Simulation summary

berndtite (S₂Sn) [P-3m1], -0.5% isotropic strain within the (0001) plane; B3LYP; calculated bandgap: 2.51 eV [experimental value: unstrained S2Sn (hexagonal, P-3m1): band gap = 2.3 eV]
cubic BAs [F-43m]; PBE; calculated smallest direct gap: 3.281 eV [experimental value: smallest direct gap = 4.12 eV (zinc blende, 300 K, spectroscopic ellipsometry)]